DFT results

Within GGA-PBEsol, Nb2V3N5 in P-6m2 is found to have an electronic DOS in a window of about ±0.2 eV centered on the Fermi energy of 0.173 states/eV per atom.
Within r²SCAN, tetragonal MoWIr4In2 in P4/mmm, no. 123 is found to have an atomic volume of 15.9 Å³ per atom.
Within r²SCAN, tetragonal Bi2AsSeCl in I-4m2, no. 119 (remark: doubtful: the average over energy may be far from the value at the Fermi level itself, and can even change the other way) is found to have an electronic DOS in a window of about ±0.2 eV centered on the Fermi energy of 0.063 states/eV per atom.
Within PET-MAD-S 1.6 (machine-learned potential), tetragonal SrPd2Sn2 in P4/nmm, no. 129 is found to have a C11 of 109.1 GPa, a C12 of 40.52 GPa, a C13 of 67.31 GPa, a C33 of 101.4 GPa and a C44 of -58.24 GPa.
Within r²SCAN+SOC, tetragonal Ba4Mg3Zn in P4/mmm, no. 123 (+1.2% biaxial strain in the (001) plane) is found to have an electronic DOS in a window of about ±0.2 eV centered on the Fermi energy of 0.801 states/eV per atom, an E(ε) − E(0) of 0.780 meV atom⁻¹ and a ⟨σ∥⟩ (tension positive) of 0.258 GPa.
Within GGA-PBEsol, tetragonal AgHg5Cu in I4mm, no. 107 is found to have an atomic volume of 19.6 Å³ per atom.
2H beta-GaSe (-1% uniaxial strain along [11-20]) was studied in rev-vdW-DF2, where its E(ε) − E(0) equals 0.729 meV atom⁻¹ and its uniaxial stress (tension positive) equals -0.855 GPa.
trigonal RbInMo2O8 in P-3m1, no. 164 was studied in HSE, where its formation energy equals -2.02 eV/atom.
Within LDA, orthorhombic Mo3CAs in Cmcm, no. 63 is found to have an electronic DOS in a window of about ±0.2 eV centered on the Fermi energy of 0.737 states/eV per atom.
Within BLYP, tetragonal PtNi4Al5 in P4/m, no. 83 (remark: doubtful: it includes the strain energy of another functional's geometry) is found to have a formation energy of -0.70 eV/atom.
Within r²SCAN+D3(BJ), trigonal CaS2 in P-3m1, no. 164 is found to have a formation energy of -0.85 eV/atom.
Within GGA-PBEsol, a sheet of AsTeCl is found to have a calculated Eg^dir of 2.103 eV.
HfTi2CrC4 in C2/m was studied in r²SCAN, where its formation energy equals -0.72 eV/atom.
Within r²SCAN+D4, β-GaS in P63/mmc is found to have an electron effective mass m* of 0.48 m0.
B2 RuGa (-0.75% biaxial strain in the (001) plane) was studied in TM, where its calculated electronic band gap equals 0.00 eV.
cubic Sr2NiReO6 in Fm-3m, no. 225 was studied in r²SCAN, where its atomic volume equals 12.2 Å³ per atom. Experimentally, Sr2NiReO6 (I4/m) has a volume of 12.17 Å³/atom (diffraction).